Computed values

With MACE-MPA-0 (machine-learned potential), we obtain for Ni2IrCoTi4Si4 [Pm] a bulk modulus B0 of 171 GPa.

With HSE06@PBE, we obtain for a freestanding sheet of In3Se2S an ionization potential of 6.6 eV.

With optB88-vdW, we obtain for the (100) surface of LiBiSeTe [Pmn21] (4.5 Å film) an E_vac − E_CBM of 3.7 eV.

With MACE-MPA-0 (machine-learned potential), we obtain for 3R-molybdenum(IV) selenide (remark: doubtful: it includes the strain energy of another functional's geometry) a formation energy per atom of -0.7 eV atom⁻¹. Experimentally, MoSe2 (P63/mmc) has a formation enthalpy of -234.2 kJ/mol, or -0.8091 eV/atom (powder, 298.15 K, fluorine-combustion calorimetry).

Calculations on a Ga2NP(11-20) slab [R3m] (3.5 Å slab) with GGA-PBEsol yield a surface energy per unit area of 0.5 J m-2.

With r2SCAN+SOC, we obtain for La2BC3 [Amm2] (remark: doubtful: it includes the strain energy of another functional's geometry) an energy of mixing ΔE_mix (reference states: LaC2 and LaB2, both in space group I4/mmm) of -50.73 meV/atom.

Calculations on a sheet of Sn4SSe2Te [Pm] (2 layers) with HSE06@PBE (remark: doubtful) yield an ionization potential of 4.7 eV.

Calculations on V_Cr (q = 0) in L21 AlFe2Cr (simulation box of 32 atoms) with GGA-PBEsol yield a mean outward relaxation of the nearest neighbours around the defect of 0.065 Å and a max. displacement of host atoms of 0.065 Å.

Calculations on gray tin (elemental tin) with r2SCAN+rVV10 (remark: doubtful) yield an electronic DOS in a window of about ±0.2 eV centered on the Fermi energy of 0.045 states/eV per atom.

Calculations on a 4H-zinc(II) sulfide(11-20) slab [P6_3mc] (9.5 Å slab) with DFT-LDA (remark: doubtful: it includes the strain energy of another functional's geometry) yield a surface energy per unit area of 0.6 J m-2.

Calculations on Zn_Co in CuCo2 [P-3m1] (1/18 substitution) with DFT-LDA yield an electronic DOS in a window of about ±0.4 eV centered on the Fermi energy of 0.971 states/eV per atom, a spin polarization near the Fermi level of -47.91 %, a net spin magnetization integrated over the cell of 24.75 μ_B and a largest atomic spin magnetic moment of 1.472 μ_B.

Calculations on a NbTaCN(11-20) slab [P3m1] (9.0 Å slab) with GGA-PBE yield a vacuum work function of 4.2 eV.

Calculations on a SnPb4Se5(110) slab [I4/mmm] (9.1 Å slab) with GGA-PBEsol yield a calculated Eg (direct) of 0.491 eV.

Calculations on Mg2Sr [P6_3/mmc] with r2SCAN meta-GGA yield an electronic DOS in a window of about ±0.4 eV centered on the Fermi energy of 0.652 states/eV per atom.

With GGA-PBE, we obtain for an AlGaO3(0001) slab [R-3] (4.4 Å slab) an E_vac − E_CBM of 3.0 eV.

Calculations on HfZrO4 [I-4m2] with HSE06@PBE yield a calculated Eg (direct) of 6.279 eV.